DFT results

Crystal & System & Method & Remark & Unit cell dimension a [Å] & b lattice parameter [Å] & Lattice constant c [Å] & lab value \\
\hline
orthorhombic iridium monosilicide & b is the shortest and c the longest lattice vector & r2SCAN & the lattice has imaginary phonons at 295 K in one or more functionals & 5.542 & 3.253 & 6.270 & a = 5.546 Å (powder, on the paper's own axes) \\